| compound | space group | case | functional | result | measured |
|---|---|---|---|---|---|
| DyPt4P3 | P4/mmm, no. 123 | - | DFT-r2SCAN | density 13.03 g/cm³; energy above competing phases 321 meV/atom; states at Fermi level 0.44 per eV per atom | - |
| Ti5NbC4 | C2/m | neutral C vacancy | DFT-r2SCAN | energy of a vacancy of the most electronegative element 1.36 eV; change of the net moment by a vacancy -0.48 μB | - |
| HgCdAsBr | Pmma, no. 51 | - | vdW-DF3-opt2 | magnetic moment 0.00 μB per atom | - |
| Sc2TeS2 | Immm | interstitial Ni | the study of a defect (r²SCAN+rVV10, against HSE06's band edges) | defect's formation energy in mid-gap, under the growth that favours it 0.28 eV; interstitial's formation energy in mid-gap, from its element 0.28 eV | - |
| In2Se2S | I41md, no. 109 | B in an interstitial position (B_i) | r²SCAN+rVV10 | binding energy of one added B atom -1.87 eV; volume that one added B atom takes up 1.5 Å³; change of the cell's net moment with one B atom added 1 μB | - |
| chalcopyrite AgAlTe2 | - | - | the study of doping limits (r²SCAN, against HSE06's band edges) | n-type doping limit below the conduction-band bottom 0.916 eV; p-type doping limit above the valence-band top -0.22 eV | - |
| BaAgO2 | Cmcm, no. 63 | - | DFT-r2SCAN | density 6.36 g/cm³; energy above competing phases 51 meV/atom; cohesive energy 4.20 eV/atom; states at Fermi level 0.16 per eV per atom | - |
| γ-MgAgSb | - | - | DFT-r2SCAN | density 6.10 g/cm³; energy above competing phases 17 meV/atom; states at Fermi level 0.12 per eV per atom | - |
| Zr5CuBi3(21-30) | P63/mcm, no. 193 | - | DFT-PBEsol | work function 3.98 eV | - |
| AgHg2AlS4 | I-42m | interstitial Ag | the study of a defect (r²SCAN, against HSE06's band edges) | defect's formation energy in mid-gap, under the growth that favours it 0.39 eV; interstitial's formation energy in mid-gap, from its element 0.39 eV | - |
| TmNi3As2 | C2/m, no. 12 | - | r²SCAN+rVV10 | volume 14.2 Å³ per atom | - |
| Ag2CdGeS4 | Pmn21, no. 31 | - | HSE06+D3 | calculated least direct gap 1.87 eV; calculated band gap with spin-orbit coupling 1.86 eV; density 4.95 g/cm³; energy above competing phases -12 meV/atom | density 4.8334 g/cm³ (orthorhombic, Pmn2_1, X-ray density); Ag2CdGeS4 (orthorhombic, Pna2_1, Pna21): band gap 2.32 eV; Ag2CdGeS4 (Pna21): band gap 2.32 eV (UV/vis/NIR diffuse reflectance) |